DFT results

cubic MgZn₃O₄ (P4̄3m, No. 215) | PET-OMat-S (machine-learned potential) | V/N 12.3 Å³ per atom
InGa3AlP5 (R3m) | DFT-PBEsol | V/N 21.2 Å³ per atom
indium nitride | DFT-PBE | V/N 16.3 Å³ per atom [observed: volume 15.39 Å³/atom (diffraction)]
cubic La₃Ce (Pm3̄m, No. 221) | r²SCAN+SOC | V/N 34.1 Å³ per atom